DFT results

Calculations on cubic Ir4Mn3Al (space group Im-3m) with DFT-PBEsol yield an electronic density of states near the Fermi level (within about 0.2 eV) of 0.650 states/eV per atom, a spin polarization around the Fermi energy of 89.12 %, a Voigt–Reuss–Hill shear modulus of 88.67 GPa, a Hill-averaged Young's modulus of 238.1 GPa, an elastic constant C11 of 297.5 GPa and an elastic constant C12 of 230.2 GPa.

Calculations on hexagonal BeAl (space group P-6m2) (6 GPa) with DFT (LDA) yield an electronic density of states near the Fermi level (within about 0.2 eV) of 0.391 states/eV per atom and an average v_F of 11.31 10⁵ m/s.

With MACE-MPA-0+D3(BJ) (machine-learned potential), we obtain for β-Si3N4 (space group P63/m) ((0001)-plane biaxial strain: -1.2%) (remark: without LO-TO splitting) a top zone-centre optical mode of 1034 cm^-1. In experiments on unstrained Si3N4 (P63/m), the highest zone-centre phonon is 1047 cm⁻¹ (Raman).

Calculations on orthorhombic K6Cl5I (space group Cmmm) with PET-OMAD-S (machine-learned potential) yield a bulk elastic modulus of 17 GPa.

With mBJ, we obtain for orthorhombic Hf3SnO8 (space group Pmm2) (-1% [100] uniaxial strain) a calculated band gap of 4.07 eV.

Calculations on AgS (space group F-43m) (on the lattice of AgSe) with PET-OMat-S (machine-learned potential) (remark: without LO-TO splitting) yield a top zone-centre optical mode of 136 cm^-1.

Calculations on monoclinic GaAl5As6 (space group Cm) (-2% [100] uniaxial strain) with DFT-PBE yield a volume per atom of 23.4 Å³ per atom.

Calculations on Bh CoPt (space group P-6m2) with DFT (LDA) (remark: doubtful: it includes the strain energy of another functional's geometry) yield an E_form of 0.02 eV atom⁻¹. Measurements on CoPt (P4/mmm) find a formation enthalpy of -26.8 kJ/mol, or -0.139 eV/atom (ordered).

Calculations on hexagonal TiO2 (space group P6222) with PBEsol+U yield an energy per atom referenced to the P3121 structure of 0.00 meV atom⁻¹.

Calculations on Sn2Ge3Si3 (space group Cm) (+1.2% uniaxial strain along [100]) with PET-MAD-S 1.6 (machine-learned potential) yield a strain energy per atom of 1.217 meV atom⁻¹ and a uniaxial stress (tension positive) of 1.307 GPa.

With DFT-PBE, we obtain for rhombohedral GeSi9 (space group R3m) (-1% [1-100] uniaxial strain) a volume per atom of 20.6 Å³ per atom.

With PBE+D3(BJ), we obtain for monoclinic Sn4S7Se (space group Cm) (uniaxial strain ∥ [001]: +2%, transverse dimensions constant) a mean distance to the closest neighbouring atom of 2.599 angstrom, a shortest Se–X distance (X in the first shell) of 2.697 angstrom and a longest Se–neighbour distance in the first coordination sphere of 2.725 angstrom.

Calculations on a sheet of Ti2SSe3 (+1.5% uniaxial strain in its plane, at right angles to a shortest lattice vector) with DFT-PBE yield an E_vac − E_F of 5.32 eV.

With DFT-PBEsol, we obtain for tetragonal LiAg3 (space group I4/mmm) an electronic density of states near the Fermi level (within about 0.2 eV) of 0.289 states/eV per atom and an average v_F of 10.80 10⁵ m/s.

Calculations on orthorhombic Ta2O5 (space group Pmm2) with DFT-PBEsol yield a longest O–neighbour distance in the first coordination sphere of 2.132 angstrom.

Calculations on tetragonal Mg2SSe (space group P-4m2) ((001)-plane biaxial strain: +2.4%) with DFT-r2SCAN yield a volume per atom of 24.6 Å³ per atom.